Calculated properties

compound	symmetry	system	measured	method	remark	result
RbLi2Bi	R-3m, no. 166	-	-	sX-LDA	-	calculated lowest direct band-gap energy E_dir 0.303 eV
SiTe2 (silicon ditelluride)	I-42d, no. 122	+0.8% uniaxial strain along [001]	-	DFT-HSE06	-	calculated lowest direct band-gap energy E_dir 2.232 eV
ordered Mg0.75Zn0.25Se	R-3m, no. 166	at 5 GPa	-	mBEEF	-	calculated lowest direct band-gap energy E_dir 2.000 eV
ordered Cd0.25Zn0.75O	R-3m, no. 166	-	Cd0.25Zn0.75O (alloy, P63mc): band gap = 2.46 eV (film, near-band-edge luminescence)	DFT-HSE06	-	calculated lowest direct band-gap energy E_dir 1.948 eV
RbAu2PS4	I222	on the lattice of RbAu2PSe4	-	HISS+SOC	-	calculated lowest direct band-gap energy E_dir 3.401 eV
ordered Cu2HgSi0.5Ge0.5S4	Pm, no. 6	+0.5% uniaxial strain along [100]	-	DFT-r2SCAN	-	calculated lowest direct band-gap energy E_dir 0.542 eV
NaBaHgSb	F-43m, no. 216	on the lattice of NaCaHgSb	-	DFT-HSE06	-	calculated lowest direct band-gap energy E_dir 1.120 eV
CsKPdC2	P3m1, no. 156	on the lattice of RbKPdC2	-	DFT-r2SCAN	-	calculated lowest direct band-gap energy E_dir 1.962 eV
zinc-blende Si0.5Ge0.5	-	+3.6% biaxial strain in the (111) plane	-	DFT-r2SCAN	-	calculated lowest direct band-gap energy E_dir 1.111 eV
MgCN2 (magnesium cyanamide)	R-3m, no. 166	+2% biaxial strain in the (0001) plane	-	DFT (LDA)	-	calculated lowest direct band-gap energy E_dir 4.324 eV
MgCdZn2S4	P-42m	-1% biaxial strain in the (001) plane	-	mBEEF	-	calculated lowest direct band-gap energy E_dir 2.940 eV
BeO	F-43m	-	BeO (P63mc): band gap = 10.6 eV	DFT-HSE06	-	calculated lowest direct band-gap energy E_dir 9.544 eV
ordered Mg0.5Zn0.5O	P-4m2, no. 115	-3% biaxial strain in the (001) plane	Mg0.5Zn0.5O (alloy, P63mc): band gap = 4.5 eV (film)	WC	-	calculated lowest direct band-gap energy E_dir 1.605 eV
KAg3ZrSe4	P-43m, no. 215	+0.8% uniaxial strain along [110]	-	DFT-PBEsol	-	calculated lowest direct band-gap energy E_dir 1.667 eV
Na2CdGeTe2Se2	C2, no. 5	-	-	DFT-PBEsol	-	calculated lowest direct band-gap energy E_dir 0.729 eV
C3BrN	P21/m, no. 11	-	-	DFT (LDA)	doubtful: it relaxed to a cell whose proportions differ from the given one's by over 8%	calculated lowest direct band-gap energy E_dir 3.235 eV
Mg2Pb4TeSSe4	C2/m	-	-	HISS	-	calculated lowest direct band-gap energy E_dir 1.090 eV; hole effective mass m_h* harmonically averaged over directions 0.205 m_0
Sc2InYN4	P4mm, no. 99	-	-	mBJ	-	calculated lowest direct band-gap energy E_dir 1.373 eV
LiIn2AlCl6	Fm-3m, no. 225	-	-	HSE03	-	calculated lowest direct band-gap energy E_dir 4.045 eV
ScAlN2	P3m1	-2.4% biaxial strain in the (0001) plane, other dimensions held	-	DFT-HSE06	-	calculated lowest direct band-gap energy E_dir 4.177 eV
Li4SnSiS6	Cm	-	-	r2SCAN+SOC	-	calculated lowest direct band-gap energy E_dir 2.892 eV
MgCu2GeSe4	I-42m, no. 121	-3% uniaxial strain along [001]	-	evGW0@r2SCAN	-	calculated lowest direct band-gap energy E_dir 1.007 eV
GaS (gallium(II) sulfide)	R-3m, no. 166	-2% uniaxial strain along [11-20]	GaS (3-layer polytype, R-3m): band gap = 2.55 eV (film, room-temperature photoluminescence)	rev-vdW-DF2	-	calculated lowest direct band-gap energy E_dir 1.482 eV
Ta2WO8	Cm	on the lattice of V2WO8	-	DFT-r2SCAN	-	calculated lowest direct band-gap energy E_dir 2.588 eV
Ca2AuP	R3m, no. 160	-	-	DFT (LDA)	-	calculated lowest direct band-gap energy E_dir 0.552 eV
Ca3SeC3	Cmmm, no. 65	-	-	MS1	-	calculated lowest direct band-gap energy E_dir 0.744 eV
AgCuCdSnSeS3	P1, no. 1	+3% biaxial strain in the (010) plane	-	DFT-HSE06	-	calculated lowest direct band-gap energy E_dir 0.995 eV; energy relative to the unstrained structure 9.590 meV atom⁻¹; avg. in-plane stress (+ = tension) 2.127 GPa
In2Ga4PSb5	P3m1	-	-	HISS	-	calculated lowest direct band-gap energy E_dir 0.504 eV; hole effective mass m_h* harmonically averaged over directions 0.162 m_0
ordered In0.2Ga0.8P	R3m, no. 160	+2% uniaxial strain along [0001], other dimensions held	-	DFT-HSE06	-	calculated lowest direct band-gap energy E_dir 1.844 eV
chalcopyrite copper gallium sulfide	-	+0.75% biaxial strain in the (001) plane	unstrained CuGaS2 (chalcopyrite, I-42d): band gap = 2.4 eV (direct)	r2SCAN0	-	calculated lowest direct band-gap energy E_dir 3.081 eV
Cd4SnTe5	R3m, no. 160	-	-	r2SCANh+SOC	-	calculated lowest direct band-gap energy E_dir 1.357 eV
ZnTeO4	P2/c	+3.6% biaxial strain in the (010) plane	-	DFT-HSE06	-	calculated lowest direct band-gap energy E_dir 2.677 eV; energy relative to the unstrained structure 23.37 meV atom⁻¹; avg. in-plane stress (+ = tension) 8.907 GPa